Simulation summary

Measurements on unstrained GaP (F-43m) find a smallest direct gap of 2.77 eV (298 K, spectroscopic ellipsometry). Calculations on GaP (biaxial ε_∥ = +0.8%, (001) plane) with HSE06@PBE yield a theoretical E_g (direct) of 2.660 eV.
Experiment gives unstrained AlN (2H, P63mc) a band gap of 6.2 eV (direct). With PBE+D4, we obtain for AlN (biaxial ε_∥ = +1%, (10-10) plane) a theoretical E_g (direct) of 4.170 eV.
Calculations on TiSiC2 (R3m, rhombohedral) with GW (G0W0 from PBE) yield a theoretical E_g (direct) of 1.935 eV.
Calculations on scheelite-type NaReO4 with HSE06@PBE yield a theoretical E_g (direct) of 5.182 eV.
Measurements on unstrained GeO2 (rutile, P42/mnm) find a band gap of 4.68 eV. Calculations on rutile GeO2 (P42/mnm) (+4.5% biaxial strain in the (100) plane, other dimensions held) with PBE yield a theoretical E_g (direct) of 0.487 eV.
Calculations on AlTiCN (R3m) (on the lattice of AlZrCN) with PBEsol (remark: doubtful: the gap is so narrow that the bands may be crossed or inverted) yield a theoretical E_g (direct) of 1.095 eV.
Experimentally, unstrained KTaO3 (Pm-3m) has a smallest direct gap of 4.35 eV (single crystal, spectroscopic ellipsometry). Calculations on KTaO3 (Pm-3m, cubic) (-1.5% uniaxial deformation along [001]) with GW (G0W0 from PBE) yield a theoretical E_g (direct) of 3.940 eV.
Calculations on NaN3 (R-3m) (+2% uniaxial strain along [11-20]) with PBEsol (remark: doubtful: the cells may differ in a second way, such as a distortion that only some of them made, so their differences needn't come from the stated change) yield a theoretical E_g (direct) of 4.412 eV.
With HSE06, we obtain for ScAlN2 (P4/nmm) a theoretical E_g (direct) of 1.271 eV.
With HSE06, we obtain for ordered Mg0.5Cd0.5Se (R-3m, rhombohedral) (lattice fixed to that of MgZnSe2) a theoretical E_g (direct) of 1.850 eV.
Calculations on HfSiC2 (R3m) (-2.4% biaxial strain in the (0001) plane) with PBE yield a theoretical E_g (direct) of 1.184 eV.
In the lab, unstrained AlP (F-43m) shows a smallest direct gap of 3.62 eV (experimental value from Madelung's handbook). With HSE06, we obtain for zinc blende AlP (F-43m, cubic) (applied [110]–[001] shear of +2.4%) a theoretical E_g (direct) of 4.063 eV.